cubic K₂NbAsO₆ (Fm-3m) by PET-OMAD-S (machine-learned potential) → vL (polycrystal) 8.412 km s⁻¹, vt (polycrystal) 5.124 km s⁻¹, elastic-constant Debye temperature TD 745.3 K
Ga3AlN2Sb2 (P3m1) by DFT (r2SCAN) → ρ_calc 5.713 g/cm^3, mean nearest-neighbour distance 2.246 Å, lattice parameter a 3.127 Å, lattice parameter c 17.43 Å, mean distance d_avg of the 4 nearest atoms from the N site 1.923 Å
trigonal hafnium tantalum phosphide Hf₃TaP₄ (P3m1) by TM → volume per atom 17 Å3/atom
TiSi4C5 (I-4) by HSEsol → calculated direct gap Eg,dir 2.680 eV
orthorhombic barium magnesium oxide BaMg₂O₃ (Immm) by DD-r²SCANH → calculated energy band gap 6.1 eV
rhombohedral NiGeO₃ (R3c) by HLE16 (remark: not the ground state) → electron band mass 3.32 m0
La4SnSe3 (I4/mmm), +0.8% uniaxial strain along [100] by DFT (PBEsol) (remark: without LO-TO splitting) → highest-frequency Γ mode without LO–TO splitting 179 cm⁻¹
cubic hafnium ruthenium nitride HfRu₃N₄ (Pm-3m) by PET-OMat-S (machine-learned potential) → lowest optical phonon frequency at Γ (imaginary shown as negative) -397.1 cm⁻¹
Ba3Ga4O9 (R-3m) by DFT (PBEsol) → calculated direct gap Eg,dir 2.203 eV
orthorhombic Ti₂N₂O (Cmc2₁) by DFT (PBEsol) (remark: without LO-TO splitting) → highest-frequency Γ mode without LO–TO splitting 870 cm⁻¹
Ba2RuInO6 (Fm-3m), +1.5% biaxial strain in the (111) plane by B1WC (remark: not the ground state) → net magnetic moment μ 0.3 μB/atom
hexagonal GeCu (P6₃/mmc) by DFT (r2SCAN) → DOS near EF (about ±0.2 eV) 0.325 states/eV per atom, ħω_p (directional average) 8.649 eV, ħω_p,ab 8.962 eV, c-axis Drude plasma frequency 7.985 eV, directionally averaged resistivity–mean free path product 7.796 10⁻¹⁶ Ω m², in-plane ρλ product 7.370 10⁻¹⁶ Ω m²
orthorhombic B₃PAsSb (Imm2) by vdW-DF → electron band mass 0.40 m0
tetragonal ordered Au₂AgZn₀.₅Cd₀.₅ (I4/mmm) by PET-MAD-S 1.6 (machine-learned potential) → volume per atom 17 Å3/atom
trigonal ordered Ga₀.₅Al₀.₅Sb (P3m1), uniaxial ε_[0001] = +2%, ε⊥ = 0 by WC (remark: doubtful: the gap is so narrow that the bands may be crossed or inverted) → calculated energy band gap 0.1 eV
trirutile-type magnesium tantalate, +1.5% biaxial strain parallel to (001) by RS-DDH → calculated energy band gap 4.8 eV [experiment: unstrained MgTa2O6 (P42/mnm): band gap 4.28 eV (absorption edge in optical transmission)]
tetragonal cerium tin oxide CeSnO₄ (P4/mmm), -1.5% biaxial strain parallel to (001) by rVV10+U+SOC → volume per atom 13 Å3/atom
orthorhombic Hf₃TiIn intermetallic (Imm2), +1% strain applied along the [100] axis by N12 → volume per atom 21 Å3/atom
SrNiZnAl2 (I4mm) by rVV10+U → DOS near EF (about ±0.2 eV) 0.625 states/eV per atom
tetragonal ordered Si₀.₅Ge₀.₅S₂ (I4₁/a) by HSE06+D3(BJ) → bulk modulus 38 GPa
cubic BaPt₄Cd intermetallic (F-43m) by DFT (r2SCAN) → lattice parameter a 7.774 Å, ρ_calc 14.56 g/cm^3, mean nearest-neighbour distance 2.894 Å, d_min(Ba–first shell) 3.225 Å, maximum distance from Ba to its first-shell neighbors 3.366 Å
tetragonal tungsten(VI) oxide (P-42₁m), -2.25% biaxial strain parallel to (100) by hybrid DFT (HSE06) (remark: without LO-TO splitting) → highest-frequency Γ mode without LO–TO splitting 1086 cm⁻¹
Sr3Sc2O5S (P4/mmm), +0.75% biaxial strain in the (001) plane by AM05 → E_strained − E_unstrained 1.328 meV/atom, average in-plane normal stress (+ tensile, − compressive) 1.779 GPa
cubic Sr₂AuCu intermetallic (Fm-3m) by DFT (r2SCAN) (remark: without LO-TO splitting) → highest-frequency Γ mode without LO–TO splitting 133 cm⁻¹